Calculations on wurtzite AlN (P63mc) (-2.4% biaxial strain in the (0001) plane) with PBEsol+D3(BJ) yield a volume of 10 Å3/atom. In experiments on unstrained AlN (P63mc), the volume is 10.43 Å³/atom (diffraction). Calculations on Cu2TlTe2 (I4/mmm, tetragonal) with PET-MAD-S 1.6 (machine-learned potential) yield a volume of 25 Å3/atom.